Calculated properties

formula  space group  system  functional  mean atomic volume [A^3/atom]  expt.
RbNiInF6  Imma  -  PBE+U  17.4  -
Fe2CoPtNi4  Pmm2  +3% uniaxial strain along [010]  EAM (force field)  11.4  -
In2TeS  Fmmm  -  DFT (LDA)  26.6  -
Zr4Al2CN  P312  -  DFT-PBEsol  16.5  -
MnPdCo2  P4mm  +0.75% uniaxial strain along [001]  DFT-PBE  12.7  -
Zn3S2Se  P3m1  -  DFT-PBE  21.3  -
Na2O  Pn-3m  -  PET-OMAD-S (machine-learned potential)  20.8  Na2O (Fm-3m): volume 14.25 Å³/atom (diffraction)
NaMn4AgO8  Pc  -  PBE+U  12.9  -
CdAl2SnO6  P-6m2  -  DFT (r2SCAN)  12.3  -
SrCuSb  P63/mmc  -  MACE-MPA-0 (machine-learned potential)  26.3  -
hcp Zn  P63/mmc  +1% uniaxial strain along [0001]  DFT-PBE  15.5  unstrained Zn (P63/mmc): volume 15.21 Å³/atom (diffraction)
Fe13Pt3  P4/mmm  -  DFT-PBEsol  12.2  -
B20 NiSi  P213  -  MACE-MPA-0 (machine-learned potential)  11.2  NiSi (Pnma): volume 12.09 Å³/atom (diffraction)
Nb  -  at 2 GPa  PET-MAD-S 1.6 (machine-learned potential)  17.9  Nb (Im-3m) at ambient pressure: volume 18.56 Å³/atom (diffraction)
TiWAs2  Imm2  -  optB88-vdW  16.9  -
Fe2CoPt2Ir3  Pmm2  -  DFT-PBEsol  13.3  -
CaHgH3  R3c  -  DFT (r2SCAN)  14.5  -
Mo  -  at 4.5 GPa  MEAM (force field)  15.3  Mo (Im-3m) at ambient pressure: volume 15.57 Å³/atom (diffraction)
PdAg3Au2Sn2  Pm  +1% biaxial strain in the (010) plane  PET-OMat-S (machine-learned potential)  19.1  -
L12 TaRh3  Pm-3m  -  DFT (r2SCAN)  14.4  volume 14.38 Å³/atom (diffraction)
BaCoF4  Cmc21  -  DFT (r2SCAN)  14.8  volume 15.02 Å³/atom (diffraction)
HfNiGe2Si2  C2  at 5 GPa  PET-OMat-S (machine-learned potential)  15.0  -
CrMoCN  P-6m2  -  DFT (r2SCAN)  9.2  -
ScAl3O6  R3  -  BLYP  9.7  -
HfN  P63/mmc  -  DFT (LDA)  11.1  HfN (Fm-3m): volume 11.53 Å³/atom (diffraction)
Pb2TiSnO6  Pmm2  -  MACE-MPA-0 (machine-learned potential)  13.6  -
LuCr2Fe2Ge2  Pnnm  -  DFT-PBE  14.3  -
InGa4AlN6  P3m1  -1% uniaxial strain along [0001]  PET-MAD-S 1.6 (machine-learned potential)  11.8  -
Fe5B2Si  I4/mcm  -  DFT-PBE  9.9  -
Zn3Sc2O6  R3m  -  DFT-PBEsol  12.1  -
Mn3Co3AsP2  P-62m  -  DFT-PBE  11.9  -
ZrSi2CGe2  P3m1  -  DFT-PBEsol  16.3  -